rhombohedral YOF (R-3m) / GW (G0W0 from PBE) / calculated VBM–CBM gap: 7.16 eV [experiment: band gap = 7.2 eV (powder)]
cubic perovskite CsCaF₃, at 6 GPa / DFT (LDA) / V/N: 16.1 A^3/atom
Mg₂STe (P4̄m2, no. 115) / PET-MAD-S 1.6 (machine-learned potential) / V/N: 27.7 A^3/atom
antifluorite Li₂S / DFT (LDA) / m_e*: 0.35 m_e
fluorite-type PtGa2 (Fm-3m) / DFT-PBEsol / electron-phonon resistivity at 300 K: 11.1 μΩ cm [experiment: resistivity = 19.05 μΩ cm (single crystal, 293 K, four-probe)]
SiO₂ (I4₁/amd, no. 141) / revPBE+D3(BJ) / enthalpy of formation: -2.57 eV atom⁻¹ [experiment: SiO2 (alpha, P3121): formation enthalpy = -910.94 kJ/mol (298 K)]
MoTiC₂ (molybdenum titanium carbide) (R3̄m, no. 166) / DFT (LDA) (remark: doubtful: it includes the strain energy of another functional's geometry) / enthalpy of formation: -0.52 eV atom⁻¹
LuRu₂Sn intermetallic (Fm3̄m, no. 225) / DFT (r2SCAN) / V/N: 17.2 A^3/atom
SrCd₂P₂ (strontium cadmium phosphide) (P3̄m1, no. 164) / PET-OMat-S (machine-learned potential) / Tr(κ_L)/3 at room temperature: 3.184 W m⁻¹ K⁻¹ / in-plane (⊥ c) lattice thermal conductivity at room temperature: 3.422 W m⁻¹ K⁻¹ / c-axis lattice thermal conductivity at room temperature: 2.708 W m⁻¹ K⁻¹ / κ_l,avg (300 K, no isotope scattering): 3.245 W m⁻¹ K⁻¹
B2 CaCd / SCAN / calculated VBM–CBM gap: 0.00 eV
CaCuS2 (P4/mmm) / DFT-PBEsol (remark: doubtful) / near-Fermi-level density of states (DOS, window half-width ≈ 0.2 eV): 0.257 states/eV per atom
ZnSiN₂ (P3m1, no. 156), at 1.5 GPa / SCAN / calculated lowest direct bandgap: 1.175 eV
B₂AsSb (R3m, no. 160), +0.75% uniaxial strain along [0001] / DFT-PBEsol / m_e*: 0.30 m_e
RbN₂ (rubidium nitride) (I4/mmm, no. 139), on the lattice of RbO2 / DFT (r2SCAN) / near-Fermi-level density of states (DOS, window half-width ≈ 0.2 eV): 0.569 states/eV per atom / average v_F: 3.779 10⁵ m/s / orientationally averaged unscreened plasma frequency: 3.778 eV / free-carrier plasma energy in the ab plane: 3.298 eV / ħω_p,c: 4.590 eV / direction-averaged resistivity scaling figure of merit (ρ_0λ): 15.42 10⁻¹⁶ Ω m²
TaNbAl₆ intermetallic (Cmmm, no. 65) / DFT (r2SCAN) / calculated VBM–CBM gap: 0.00 eV
half-Heusler TiIrSb / DFT-PBEsol / C44: 73.19 GPa / Poisson's ratio (Hill): 0.327 / longitudinal sound velocity v_l (polycrystalline): 5.000 km s⁻¹ / polycrystalline transverse sound velocity: 2.537 km s⁻¹ / θ_D^el: 317.4 K